ordered Cd0.5Hg0.5Te [P4/mmm, tetragonal] / GGA-PBEsol / ρ_calc: 8.759 g cm⁻³ / nearest-neighbor distance averaged over all atoms: 2.989 Å / lattice constant a: 4.245 Å / c-axis length: 5.978 Å / average of the 6 shortest interatomic distances from the Hg site: 2.997 Å
tetragonal Nb3Si / CHGNet 0.3.0 (machine-learned potential) / mean atomic volume: 17.2 Å3/atom [measured: volume = 16.95 Å³/atom (diffraction)]